When MgGeN2 (P3m1) (-1.5% uniaxial strain along [0001]) is calculated with r²SCAN, the volume is 11.8 Å³ per atom. We ran PBEsol+D3(BJ) on B2 MgAg (2 GPa) and found that its density of states within about 0.2 eV of the Fermi level is 0.260 states/eV per atom and its mean Fermi velocity is 13.45 10⁵ m/s. When rhombohedral SrSc2TiO6 (No. 155) is calculated with HSE, the theoretical smallest direct gap is 3.687 eV. When orthorhombic SnTeO4 (No. 65) is calculated with LDA (remark: doubtful), the mean electron effective mass is 0.46 electron masses. When tetragonal Ni4CuIn5 (No. 83) is calculated with SevenNet-0 (machine-learned potential), the shear modulus (Hill average) is 13.24 GPa, the Young's modulus (Hill average) is 38.33 GPa, the elastic constant C11 is 142.2 GPa, the elastic constant C12 is 103.8 GPa, the elastic constant C13 is 119.7 GPa and the elastic constant C33 is 131.8 GPa. When orthorhombic FeAs2S4 (No. 62) (3 GPa) is calculated with r²SCAN (remark: doubtful), the lattice constant a is 10.68 Å, the lattice constant b is 3.444 Å, the lattice constant c is 13.39 Å, the density is 4.502 g/cm³, the mean distance to the nearest neighbour is 2.257 Å and the mean distance from the As site to its first shell of neighbours is 2.705 Å. We ran GGA-PBE on tetragonal FeNiO2 (No. 123) and found that its formation energy is -0.65 eV per atom. We ran PBE+D3(BJ) on orthorhombic NaHZnSiO4 (No. 19) ((100) in-plane biaxial strain of +1.5%) and found that its mean electron effective mass is 0.44 electron masses. We ran PET-MAD-S 1.6 (machine-learned potential) on WC-type NbN (No. 187) (+2% uniaxial strain parallel to [1-100]) and found that its volume is 11.1 Å³ per atom. Experiment gives unstrained NbN (P-6m2) a volume of 10.44 Å³/atom (diffraction). We ran PET-OMat-S (machine-learned potential) on HfCoIr2Si4 (Pm) (remark: without LO-TO splitting) and found that its highest zone-center phonon frequency is 435 cm⁻¹. When hexagonal CaMg4Mn (No. 187) is calculated with MACE-MPA-0 (machine-learned potential), the elastic constant C44 is 6.12 GPa. When a two-dimensional structure of TiMoTe4 is calculated with LDA (VWN), the density of states within about 0.2 eV of the Fermi level is 0.650 states/eV per atom.